With r²SCAN+rVV10, we obtain for beta-V2O5 (space group No. 11) a density of 3.87 g/cm³, an energy above competing phases of 16 meV/atom and a cohesive energy of 5.94 eV/atom. In the lab, V2O5 (Pmmn) shows a cohesive energy of 5.56 eV per atom. In the lab, V2O5 (orthorhombic, Pmmn) shows a density of 3.35 g/cm³. Calculations on double perovskite Ba2ScNbO6 with r²SCAN yield an electronic permittivity by r2SCAN of 4.76. With r²SCAN, we obtain for beta-ZrI2 a shear modulus of 11 GPa and a Young's modulus of 27 GPa. Calculations on zircon-type ScVO4 with r²SCAN+rVV10 yield a calculated band gap of 3.0 eV. When it is measured, the optical gap is 3.49 eV (77 K, lowest band of the luminescence excitation spectrum). Calculations on GeNb3O3Br8F (space group No. 1) with r²SCAN yield a volume of 26 Å³/atom. Calculations on cubic pyrochlore Cd2Nb2O7 (2 1 1) with r²SCAN (remark: may be polar) yield a surface energy of 1.3 J/m2. Calculations on the (10-11) surface of ScHf3B8 (space group P6/mmm) with r²SCAN yield a surface energy of 3.5 J/m2. Calculations on LaS (11-20) (space group No. 194) with r²SCAN yield a surface energy of 1.0 J/m2. With r²SCAN+rVV10, we obtain for Al2PSe (space group P-3m1) a density of 2.97 g/cm³, an energy above competing phases of 41 meV/atom and a cohesive energy of 4.17 eV/atom. With HSE06, we obtain for CaGa2N2 (space group No. 58) a calculated least direct gap of 2.61 eV and a calculated band gap with spin-orbit coupling of 1.46 eV. With r²SCAN+rVV10, we obtain for CsGe2I5 (space group No. 12) a lowest optical vibration of 25 cm⁻¹, a highest vibration at Γ, with the longitudinal shift of 195 cm⁻¹ and a frequency of Cs in step with its own copies of 38 cm⁻¹. With r²SCAN+DMFT at 600 K with no U on the anions, paramagnetic, from the conductivity under 0.5 eV, we obtain for CrO2 (space group Cmcm) (double counting: following, bands: r2scan, kelvin: 600, wavelength: 633) (remark: as a metal, which may be false) a plasma energy of the conductivity under 0.5 eV by DMFT of 1.87 eV. Calculations on Y4Rh3PtSbTe3 (space group No. 160) with HSE06 yield a calculated least direct gap of 0.64 eV. With r²SCAN, we obtain for Pd3PtZn4 (1 0 1) (space group No. 139) a work function of 4.4 eV. With r²SCAN, we obtain for KNbO2F (space group P4/mmm) a density of 4.45 g/cm³, an energy above competing phases of 126 meV/atom, a cohesive energy of 5.53 eV/atom and a states at Fermi level of 0.15 per eV per atom. Experimentally, KNbO2F (cubic perovskite, Pm-3m) has a density of 4.67 g/cm³ (X-ray density). With Meep, on r²SCAN with the gap of HSE06, we obtain for Ca4LaBiTe4 (space group No. 87) a wire-grid extinction ratio at 248 nm of 49.3 dB and a wire-grid transmittance at 248 nm of 42 %. Calculations on P2O5 (space group C2/c) with an optimally tuned hybrid (PBE-based) yield a calculated excess of the least direct gap over the band gap, by the optimally tuned hybrid of 0.06 eV, a tuned share of exact exchange at short range of 34.5 % and a spread of the Wannier function that it's tuned on of 0.77 Å². With r²SCAN+U, we obtain for Ni6O7 (space group No. 2) (remark: without scattering by spins) a lattice thermal conductivity along a at 300 K by the Boltzmann equation in r2SCAN+U of 10.34 W/(m K), a lattice thermal conductivity along b at 300 K by the Boltzmann equation in r2SCAN+U of 10.31 W/(m K), a lattice thermal conductivity along c at 300 K by the Boltzmann equation in r2SCAN+U of 8.34 W/(m K), a lattice thermal conductivity in its best direction at 300 K by the Boltzmann equation in r2SCAN+U of 10.49 W/(m K) and a mean lattice thermal conductivity with one isotope of each element at 300 K by the Boltzmann equation in r2SCAN+U of 9.83 W/(m K). With r²SCAN+U+rVV10, we obtain for CaTiCl6 (space group R-3) (temperature: 300, grain: 20) a lattice thermal conductivity along c at 300 K by the Boltzmann equation in r2SCAN+U of 1.82 W/(m K). With r²SCAN+rVV10, we obtain for ThSnNSeI (space group No. 59) (temperature: 300) a lattice thermal conductivity in its best direction at 300 K by the Boltzmann equation in r2SCAN of 5.02 W/(m K), a mean lattice thermal conductivity with one isotope of each element at 300 K by the Boltzmann equation in r2SCAN of 3.35 W/(m K), a share of the heat-carrying phonons' scattering that is by four-phonon collisions at 300 K by the Boltzmann equation in r2SCAN of 14.2 %, a free path beyond which half of the heat is carried at 300 K by the Boltzmann equation in r2SCAN of 8.9 nm, a lattice thermal conductivity along a at 300 K by the Boltzmann equation in r2SCAN of 5.02 W/(m K) and a lattice thermal conductivity along b at 300 K by the Boltzmann equation in r2SCAN of 4.70 W/(m K). Calculations on Na3AuB3H3 (space group No. 204) with r²SCAN yield a net magnetic moment of 0.0 μB/atom. With r²SCAN, we obtain for NbMoCH (space group No. 119) a formation energy of -0.3 eV/atom. With HSE06, we obtain for ordered CdSe0.8S0.2 (space group No. 156) a calculated band gap of 1.6 eV. With G0W0 from r²SCAN, we obtain for KMoO2F (space group No. 152) a narrowing of the bands at the Fermi level by G0W0 from r2SCAN of 3 %, an occupied bandwidth by G0W0 from r2SCAN of 1.58 eV and a quasiparticle weight Z at the Fermi level by G0W0 from r2SCAN of 0.56. With PBEsol, we obtain for Nb3Mo2Ru2Ga2 (space group No. 139) a formation energy of -0.3 eV/atom. Calculations on ZnGa2GeN4 (space group No. 82) with HSE06 yield a formation energy of -0.4 eV/atom. With r²SCAN, we obtain for ThRuAsO (space group No. 129) a net magnetic moment of 0.0 μB/atom. With r²SCAN+rVV10, we obtain for Ge3TeSe2 (space group No. 62) a net magnetic moment of 0.0 μB/atom. Calculations on Cs2Bi2V2MoO12 (space group No. 9) with G0W0 with spin-orbit coupling yield a calculated band gap of 4.7 eV. With r²SCAN, we obtain for antiperovskite YPd3B a bulk modulus of 154 GPa. With Boltzmann equation in r²SCAN, with Te's mass set to 79, we obtain for AgCuAl2Te4 (space group No. 121) (temperature: 300, mass of: Te, mass: 79.0) a share of the lattice thermal conductivity that is tunnelling between modes at 300 K by the Boltzmann equation in r2SCAN, with one element's mass changed of 2.00 %, a share of the heat-carrying phonons' scattering that is by four-phonon collisions at 300 K by the Boltzmann equation in r2SCAN, with one element's mass changed of 19.0 %, a free path beyond which half of the heat is carried at 300 K by the Boltzmann equation in r2SCAN, with one element's mass changed of 86.0 nm, a lattice thermal conductivity along a at 300 K by the Boltzmann equation in r2SCAN, with one element's mass changed of 4.05 W/(m K), a lattice thermal conductivity along b at 300 K by the Boltzmann equation in r2SCAN, with one element's mass changed of 4.05 W/(m K) and a lattice thermal conductivity along c at 300 K by the Boltzmann equation in r2SCAN, with one element's mass changed of 2.87 W/(m K). Calculations on AlHf7N8 (space group No. 156) (compare: mixture) with PBEsol yield a volume in PBEsol of 11.39 Å³ per atom and a formation energy in PBEsol of -1.740 eV per atom.